crystal & symmetry & case & theory & remark & result & experiment \\
\hline
Ti$_2$Mo$_2$GeSi & P4mm, No. 99 & in the unit cell of Ti$_2$V$_2$GeSi & DFT-HSE06 & - & mean density of states in a window of roughly ±0.2 eV centred on E$_F$ 0.424 states/eV per atom & - \\
NaGeSb & P6$_3$mc, No. 186 & (0001)-plane biaxial strain: +2% & DFT-HSE06 & - & cell volume per atom 28.7 Å^3/atom & - \\
K$_3$ClBr$_2$ & P$\bar{3}$m1, No. 164 & pressurized to 2 GPa & DFT-r2SCAN & - & cell volume per atom 31.3 Å^3/atom & - \\
SrCu$_2$Al & R$\bar{3}$m, No. 166 & - & DFT-HSE06 & - & C13 14.79 GPa; C33 83.75 GPa; C44 13.06 GPa; Voigt-Reuss-Hill Poisson ratio ν$_{VRH}$ 0.276; v$_L$ (polycrystal) 4.374 km s⁻¹; transverse elastic wave velocity in the polycrystal 2.433 km s⁻¹ & - \\
vanadium(III) sulfide & R$\bar{3}$c, No. 167 & pressurized to 6 GPa & DFT-r2SCAN & without LO-TO splitting & ω$_{max}$(Γ) 460 1/cm & - \\
ordered Ta$_{0.5}$Nb$_{0.5}$N & P31m, No. 157 & - & DFT-HSE06 & - & formation energy per atom -1.30 eV atom⁻¹ & - \\
CdLaYAl & F-43m & on the lattice of MgLaYAl & SCAN & - & mean density of states in a window of roughly ±0.2 eV centred on E$_F$ 0.740 states/eV per atom; mean magnitude of the group velocity on the Fermi surface 3.473 10⁵ m/s & - \\
BaMg$_2$Au$_2$ & I4/mmm, No. 139 & - & HSE03+SOC & - & calculated VBM–CBM gap 0.00 eV & - \\
NaAgYInI$_6$ & R3, No. 146 & (0001)-plane biaxial strain: +2% & PET-MAD-S 1.6 (machine-learned potential) & - & cell volume per atom 40.1 Å^3/atom & - \\
Ru$_2$GaGe & Fm$\bar{3}$m, No. 225 & - & RPA@PBEsol & doubtful: it includes the strain energy of another functional's geometry & formation energy per atom -0.31 eV atom⁻¹ & - \\
HfSiCSn & P3m1 & - & HISS & - & cell volume per atom 18.5 Å^3/atom & - \\
GePb2Si2C4Sn & P1 & - & DD-PBE0 & - & calculated VBM–CBM gap 0.97 eV & - \\
tetragonal silver(II) oxide & - & - & DFT-r2SCAN & - & cell volume per atom 13.4 Å^3/atom & volume = 13.31 Å³/atom (diffraction) \\
ordered Sc$_{0.75}$Al$_{0.25}$N & R$\bar{3}$m, No. 166 & +2% biaxial strain in (0001), no Poisson relaxation & DFT-HSE06 & - & calculated VBM–CBM gap 1.25 eV & - \\
SrMg$_2$P$_2$ & P$\bar{3}$m1, No. 164 & +1.6% uniaxial strain parallel to [0001] & DFT (LDA) & - & calculated VBM–CBM gap 1.34 eV & - \\
CsMgZnBO3Br2 & R3 & - & SevenNet-l3i5 (machine-learned potential) & - & formation energy per atom -2.06 eV atom⁻¹ & - \\